Computed values

GFN1-xTB (tight binding) gives monoclinic NbWS4 (space group Cm) ((100) plane strained biaxially by -1%) a calculated VBM–CBM gap of 0.00 eV.

HSE06@PBE gives monoclinic ordered Na0.5Li0.5AsSe2 (space group Cm) a calculated VBM–CBM gap of 0.90 eV.

PBE gives trigonal ordered In0.375Ga0.375Al0.25P (space group P3m1) an average volume per atom of 22.9 Å3/atom.

PBE predicts that ecandrewsite (zinc metatitanate) (under uniaxial strain of +0.8% in the [11-20] direction) has an average volume per atom of 10.7 Å3/atom.

HSE06@PBE gives Ga2Al2PAs3 (space group P-4m2) (-0.5% biaxial strain in the (001) plane) a calculated VBM–CBM gap of 1.86 eV.

LDA predicts that rhombohedral MnNi (space group R-3m) (remark: doubtful) has a mean density of states in a window of roughly ±0.2 eV centred on EF of 1.570 states/eV per atom and a mean magnitude of the group velocity on the Fermi surface of 2.896 10⁵ m/s.

r2SCAN gives Ta3NbN4O4 (space group Cm) a heat of formation of -2.12 eV per atom.

PET-OMat-S (machine-learned potential) predicts that β1-NiZn has an average volume per atom of 12.0 Å3/atom. As measured, NiZn (P4/mmm) has a volume of 12.19 Å³/atom (diffraction).

r2SCAN gives orthorhombic ordered Zr0.5Hf0.5WSi2 (space group Pmm2) (under 4 GPa) a unit-cell edge length a of 3.222 Å, a lattice parameter b of 7.853 Å, a c of 5.032 Å, a ρ of 9.778 g cm⁻³, an average distance from each atom to its closest neighbor of 2.575 Å and an average of the 12 shortest interatomic distances from the Hf site of 2.869 Å.

MACE-MPA-0 (machine-learned potential) predicts that hexagonal manganese telluride (MnTe) (space group P63/mmc) has an average volume per atom of 23.9 Å3/atom. In experiments on it, the volume is 25.08 Å³/atom (diffraction).

PBEsol gives orthorhombic Cu3In5Sn3Sb (space group Amm2) (under uniaxial strain of -0.8% in the [010] direction) an average volume per atom of 23.3 Å3/atom.

PBEsol predicts that orthorhombic TaTiN2 (space group Imm2) (fixed TaVN2 cell) has a mean density of states in a window of roughly ±0.2 eV centred on EF of 0.625 states/eV per atom and a mean magnitude of the group velocity on the Fermi surface of 2.695 10⁵ m/s.

PBEsol predicts that monoclinic ordered Mg0.375Zn0.625O (space group Cm) ((100) plane strained biaxially by -1.5%) has an average volume per atom of 11.7 Å3/atom.

rev-vdW-DF2 predicts that monoclinic ordered GeS0.25Se0.5Te0.25 (space group Pm) ((001) plane strained biaxially by -1%) has an electron effective mass m* of 0.23 m_0.

HSE06@PBE gives orthorhombic Sn2PF (space group Pmn21) a calculated VBM–CBM gap of 0.82 eV.

PBEsol gives orthorhombic ordered TaSi0.75Ge0.25 (space group Pmmm) an average volume per atom of 15.7 Å3/atom.

PBEsol predicts that cubic Fe2CoNi (space group Fm-3m) (under 6 GPa) has an average volume per atom of 10.7 Å3/atom.

LDA gives orthorhombic ordered In0.5Ga0.5P0.5Sb0.5 (space group Pmm2) a heat of formation of -0.15 eV per atom.

PBEsol gives orthorhombic Fe2MnNi9 (space group Cmmm) a heat of formation of -0.09 eV per atom.

PBE predicts that tetragonal CsTlFBr (space group P4mm) has a heat of formation of -1.78 eV per atom.

PBEsol predicts that hexagonal Zr3Co3Ge2Si (space group P-6) (remark: doubtful) has a largest on-site spin moment of 0.172 μ_B.

PBEsol gives a sheet of Ba3SnO4 a lattice parameter b of 7.906 Å, an average distance from each atom to its closest neighbor of 2.323 Å, a z_max − z_min of the atomic positions of 2.244 Å, a distance from tin to the closest atom in its first coordination shell of 2.136 Å and a longest Sn bond length in the first coordination shell of 2.136 Å.

PET-MAD-S 1.6 (machine-learned potential) gives L12 PdCu3 (P4/mmm (form 2) before relaxation) an average volume per atom of 12.4 Å3/atom. In the lab, PdCu3 (Pm-3m) shows a volume of 12.56 Å³/atom (diffraction).

PET-OMat-S+D3(BJ) (machine-learned potential) gives Ba2SrTi3O9 (space group P4mm) (+2.4% biaxial strain in the (001) plane) an average volume per atom of 13.0 Å3/atom.